Simulation summary

cubic Li3Sb, uniaxial ε_[110] = +1.6%, ε⊥ = 0
functional: PBE0@PBE
theoretical minimum vertical band gap: 3.608 eV
experiment: Li3Sb (Fm-3m): smallest direct gap = 3.1 eV (film, optical)

AlN, uniaxial strain ε = -1.5% along [1-100]
functional: HSE06@PBE
theoretical minimum vertical band gap: 5.646 eV
experiment: unstrained AlN (P63mc): band gap = 6.3 eV (direct)

half-Heusler FeVSb, pressurized to 6 GPa
functional: BLYP
theoretical minimum vertical band gap: 0.988 eV

rock-salt CaS (Fm-3m), +1% uniaxial strain along [001]
functional: PBE0@PBE
theoretical minimum vertical band gap: 5.109 eV
experiment: unstrained CaS (NaCl structure, Fm-3m): smallest direct gap = 5.34 eV (2 K, at X)